{"compound": "CrB-type YGe", "system": "under +3.6% shear between [010] and [100]", "method": "SevenNet-0 (machine-learned potential)", "lowest optical phonon at the zone centre (negative if imaginary) [cm⁻¹]": 72.32}
{"compound": "hcp Au", "space_group": "P63/mmc", "system": "+0.5% uniaxial strain along [11-20]", "method": "EAM (force field)", "lowest optical phonon at the zone centre (negative if imaginary) [cm⁻¹]": 51.25}
{"compound": "CdMg₄O₅", "space_group": "I4̄m2", "system": "under +4.5% shear between [001] and [100]", "method": "DFT (PBEsol)", "lowest optical phonon at the zone centre (negative if imaginary) [cm⁻¹]": 77.16, "mean electronic relative permittivity": 3.611, "long-wavelength refractive index (mean over directions)": 1.900}
{"compound": "KSbS₂", "space_group": "C2/c", "method": "r2SCAN meta-GGA", "lowest optical phonon at the zone centre (negative if imaginary) [cm⁻¹]": 50.36, "mean lattice thermal conductivity at 300 K [W/(m K)]": 1.335, "mean lattice thermal conductivity at 300 K with a single isotope of each element [W/(m K)]": 1.339, "measured": "thermal conductivity 1.58 W/(m K) (300 K)"}